crystal  space group  system  experimental value  method  remark  result
WMoS4  -  nanosheet, uniaxial strain εyy = +0.75%, y in-plane and ⊥ shortest lattice vector  -  Stillinger-Weber (force field)  -  strain energy 0.544 meV per atom; uniaxial stress (tension positive) 0.820 N/m
ZnCr2O2Se2  Cm, No. 8  ferromagnetic (010) sheets with alternating magnetization  -  PBE0  -  magnetic moment per atom 0.00 μB/atom
NaLiS2  P-3m1, No. 164  -  -  GGA-PBE  -  harmonic mean of the directional hole effective masses 1.485 m_0
β-Ti3Au  Pm-3n, No. 223  biaxially strained by +2% in the (001) plane  -  LDA  -  DOS within ~0.2 eV of EF 0.970 states/eV per atom; strain energy 12.70 meV per atom; mean in-plane normal stress in the tension-positive convention 5.885 GPa
InAl4N5  R-3m  -2.25% biaxial strain in the (0001) plane, other dimensions held  -  GGA-PBEsol  -  average nearest-neighbor distance 2.035 Å; shortest In–X distance (X in the first shell) 2.229 Å; first-shell In bond distance (max.) 2.229 Å
α-alane (AlH3)  -  -  AlH3 (Pnnm): volume 9.52 Å³/atom (293 K, diffraction)  PET-OMAD-S (machine-learned potential)  -  cell volume per atom 8.0 A^3/atom
Cu2ZnSnS3Se  P1  +3.6% uniaxial strain along [010]  -  PBE0  -  calculated band gap Eg 1.82 eV
4H-SiC  P63mc  +4.5% biaxial strain in the (0001) plane, other dimensions held  -  GGA-PBE  -  average nearest-neighbor distance 1.918 Å; shortest Si–X distance (X in the first shell) 1.914 Å; first-shell Si bond distance (max.) 1.967 Å
titanium nitride  -  +3% [001] uniaxial strain  -  PET-OMat-S (machine-learned potential)  without LO-TO splitting  maximum zone-center phonon frequency (no LO-TO splitting) 501 cm-1
HfZr2TiO8  Pmm2, No. 25  at 12 GPa  -  GGA-PBEsol  -  calculated band gap Eg 1.86 eV
gallium arsenide  -  biaxially strained by +3% in the (001) plane  -  optB88-vdW  -  lowest zone-center optical phonon frequency (negative if imaginary) 241.0 cm-1
B3 beryllium selenide  -  -2.4% [111] uniaxial strain  unstrained BeSe (F-43m): electronic permittivity 6.1  GGA-PBEsol  -  lowest zone-center optical phonon frequency (negative if imaginary) 515.8 cm-1; average electronic part of the relative permittivity 6.151; directionally averaged long-wavelength refractive index 2.480; optical birefringence (extraordinary minus ordinary) -0.019
ScTiN2  P4/mmm, No. 123  -  -  r²SCAN  -  Fermi-level density of states 0.283 states/eV per atom; average electron speed at the Fermi level 6.534 10⁵ m/s; polycrystalline shear modulus in the Voigt-Reuss-Hill approximation 190.8 GPa; E_VRH 456.7 GPa; elastic tensor component C11 497.8 GPa; elastic tensor component C12 132.1 GPa
YMn2GeC  Cmcm  no spin  -  optB86b-vdW  doubtful: it includes the strain energy of another functional's geometry  ΔE vs. FM start 80.76 meV per Mn atom
Ge3Si3N8  C2, No. 5  -2.4% [001] uniaxial strain  -  GGA-PBE  -  calculated band gap Eg 3.13 eV
Hf3N2O3  Cmcm, No. 63  +1.5% [001] uniaxial strain  -  r²SCAN  -  electron effective mass 0.92 m_0
Sn2GeN4  P2_1/m, No. 11  -  -  GGA-PBEsol  -  cell volume per atom 15.2 A^3/atom
NbTi3Si3Ge  Pm, No. 6  -  -  GGA-PBE  -  cell volume per atom 15.4 A^3/atom
cubic boron nitride  -  biaxially strained by +3% in the (111) plane  BN (zinc blende, F-43m): a = 3.615 Å (high-pressure form); unstrained BN (cubic (β), F-43m): density 3.48 g/cm³  GGA-PBEsol  -  lattice parameter along the a axis 3.674 Å; volumetric mass density 3.326 g/cm³; average nearest-neighbor distance 1.557 Å; shortest N–X distance (X in the first shell) 1.557 Å; first-shell N bond distance (max.) 1.602 Å; lattice strain perpendicular to the (111) planes -0.477 %
Zr2CuZnSi4  P-4m2, No. 115  -  -  PET-OMAD-S (machine-learned potential)  -  incompressibility 124 GPa
SnSi5C6  P3m1  -  -  GGA-PBE  -  elastic tensor component C13 54.31 GPa; elastic tensor component C33 481.2 GPa; elastic tensor component C44 128.7 GPa; polycrystalline Poisson's ratio ν (Hill average) 0.181; empirically estimated Vickers hardness 23.47 GPa; longitudinal sound speed in the polycrystalline material 9.967 km s⁻¹
lanthanum monotelluride  Fm-3m, No. 225  in the unit cell of YTe  -  PBEsol+SOC  -  DOS within ~0.2 eV of EF 0.594 states/eV per atom; average electron speed at the Fermi level 7.207 10⁵ m/s
AgCuIn2  P4mm, No. 99  -  -  rev-vdW-DF2  -  cell volume per atom 20.0 A^3/atom
YGaO3  C2/m, No. 12  -  -  GGA-PBE  -  electron effective mass 0.39 m_0